Computed values

monoclinic Nb2BaO6 (space group C2/m, #12) / DFT-r2SCAN / computed electronic band gap 3.94 eV; vs observed: Nb2BaO6 (C2221): band gap 3.84 eV (powder, diffuse reflectance)
BaMgZnGa2 (space group I-4m2), -1% uniaxial strain along [110] / r2SCAN+D3(BJ) / computed electronic band gap 0.00 eV